First-principles data

Task: estimate the HSE result for Ho1 Na1 O2 (R-3m, #166) (remark: 4f levels left out).
Answer: calculated band gap 5.97 eV

Task: estimate the r²SCAN result for Fe1 O6 Os1 Sr2 (Fm-3m, #225).
Answer: calculated band gap 0.45 eV

Q: What does HSE give for Pt5 Sn5 Th3 Zr2 (P3m1, #156)?
A: The calculated band gap is 0.14 eV.

Q: What does r²SCAN give for SrGd2Al2O7 (I4/mmm)?
A: The calculated band gap is 3.88 eV.

Task: estimate the HSE result for Sr2InRuO6 (P21/c).
Answer: calculated band gap 2.63 eV

Q: What does HSE give for Cl2 N1 Re1 (Imm2, #44)?
A: The calculated band gap is 2.00 eV.

Task: estimate the r²SCAN result for Co1 Mo1 Os2 (Cmcm, #63).
Answer: calculated band gap 0.00 eV

Task: estimate the r2SCAN+U result for Ca1 Co2 O6 Si1 (Pm, #6).
Answer: calculated band gap 1.63 eV

Q: What does an optimally tuned hybrid with spin-orbit coupling give for O3 Rb2 Te1 (C2/m, #12)?
A: The calculated band gap is 6.18 eV.

Q: What does r²SCAN give for Ba4 F6 H2 Pd1 (I4/mmm, #139)?
A: The calculated band gap is 1.51 eV.

Task: estimate the r²SCAN result for Cu2 O2 Tl1 (Imma, #74).
Answer: calculated band gap 0.90 eV

Task: estimate the HSE result for YZnInS4 (Imma).
Answer: calculated band gap 1.47 eV

Task: estimate the HSE result for N2 Sr1 (I4/mmm, #139).
Answer: calculated band gap 0.92 eV

Task: estimate the GW (G₀W₀@r2SCAN) result for Br1 Sb1 Sr2 (R-3m, #166).
Answer: calculated band gap 2.02 eV

Task: estimate the HSE result for Ca2RhNbO6 (P21/c).
Answer: calculated band gap 1.26 eV

Q: What does r²SCAN give for LiSr3TaO6 (R-3c)?
A: The calculated band gap is 4.35 eV.

Task: estimate the HSE result for Au1 I3 Pb1 (C2/m, #12).
Answer: calculated band gap 2.49 eV

Task: estimate the HSE result for RhI2Cl (C2/m).
Answer: calculated band gap 1.82 eV

Task: estimate the r2SCAN+U result for K1 Mn1 O4 V1 (P321, #150).
Answer: calculated band gap 3.08 eV

Q: What does r²SCAN give for CdSiF6 (Fm-3m)?
A: The calculated band gap is 6.06 eV.

Task: estimate the HSE result for As2 Ge1 Te1 (R-3m, #166).
Answer: calculated band gap 0.00 eV

Task: estimate the HSEsol result for Sr2SiSe4 (P21/c).
Answer: calculated band gap 3.15 eV

Task: estimate the HSE result for Bi4 Br2 Ru1 (C2/m, #12).
Answer: calculated band gap 1.00 eV

Task: estimate the r²SCAN result for LiMoO2 (P21/m).
Answer: calculated band gap 0.00 eV

Task: estimate the r2SCANh result for Ca1 Hg1 O2 (R-3m, #166).
Answer: calculated band gap 3.70 eV

Task: estimate the HSEsol result for Ga2 Mg1 Te4 (I-4, #82).
Answer: calculated band gap 2.13 eV

Measurements on Pr1 Pt3 Si1 (P4mm) find a band gap of 0 eV (metallic, no gap).
Q: What does GGA-PBE give for Pr1 Pt3 Si1 (P4mm, #99) (remark: 4f levels left out)?
A: The calculated band gap is 0.00 eV.

Q: What does r2SCAN+D4 give for N2 O4 S4 Se2 (P1, #1)?
A: The calculated band gap is 1.95 eV.

Task: estimate the HSE result for Ra2PbMoO6 (I4/m).
Answer: calculated band gap 2.28 eV

Q: What does r²SCAN give for Be1 Cu1 Ir2 Tb2 (C2/m, #12) (remark: 4f levels left out)?
A: The calculated band gap is 0.00 eV.

When S4 Ta1 Tl3 (I-43m) is measured, the band gap is 2.6 eV.
Task: estimate the HSE result for S4 Ta1 Tl3 (Pmn2₁, #31).
Answer: calculated band gap 2.72 eV

Experimentally, KH2PO4 (tetragonal paraelectric, I-42d) has a band gap of 7.6 eV.
Task: estimate the DD-r2SCANH result for ferroelectric KH₂PO₄.
Answer: calculated band gap 10.37 eV